First-principles data

When triclinic BaTi6O13 (P-1) is calculated with DFT-r2SCAN, the calculated VBM–CBM gap is 3.25 eV.

We ran derived from HSE06, and from the study of self-trapping (r²SCAN, with the carrier's self-interaction removed), with any spin-orbit correction on PbTi3O7 (P21/m) and found that its calculated band gap (including any spin-orbit correction) minus the self-trapped hole level depth is 2.13 eV.

When rhombohedral Ca3Al2O6 (R-3m) is calculated with an estimate of Ce³⁺'s light (PBEsol ΔSCF and a learned potential's force constants), the estimated Stokes shift of the Ce³⁺ emission is 0.41 eV and the estimated PL linewidth of each Ce(III) doublet component at T = 300 K is 265 meV.

When a (112) slab of tetragonal V5Ge3 (I4/mcm) is calculated with DFT-r2SCAN, the γ_surf is 1.89 J/m^2.

We ran DFT-r2SCAN on Ag16Cu8NiO4(PO4)7 (P1) and found that its G is 20 GPa and its Young's modulus of elasticity is 56 GPa.

We ran DFT-r2SCAN on hexagonal Ti4GeN2 (P63/mmc) (remark: the magnetic order is undecided) and found that its highest magnetic moment on any atom is 0.23 Bohr magnetons, its magnetization is 0.00 T, its magnitude of the spin polarization at the Fermi level is 0.00 % and its energy by which FM order is favored over the best competing order is -1 meV per magnetic atom.

When NaLaSe2 (R-3m) is calculated with r²SCAN+rVV10, the atomic volume is 28.0 Å³/atom.

We ran DFT-r2SCAN on rhombohedral RuTa11N12 (R32) and found that its calculated VBM–CBM gap is 0.00 eV.

We ran DFT-r2SCAN on Ta8B11 (Cmcm) and found that its crystallographic density Dx is 13.41 g/cm^3, its energy relative to competing phases is 4 meV per atom, its E_coh is 7.75 eV/atom and its total density of states (TDOS) at EF is 0.25 per eV per atom.

When a (001) slab of tetragonal Ta4NbC4 (I4/m) is calculated with RPA, on RPBE's structures, the E_ads^RPA(CO) is -2.05 eV.

We ran DFT-r2SCAN on hexagonal Cs2ZrGe3O9 (P63/m) and found that its G is 40 GPa and its Young's modulus of elasticity is 98 GPa.

We ran DFT-r2SCAN on InGaAl2O6 (C2/c) and found that its hole polaron level depth (ε_pol − E_VBM) is 2.23 eV and its self-trapping energy EST of a hole is 0.97 eV.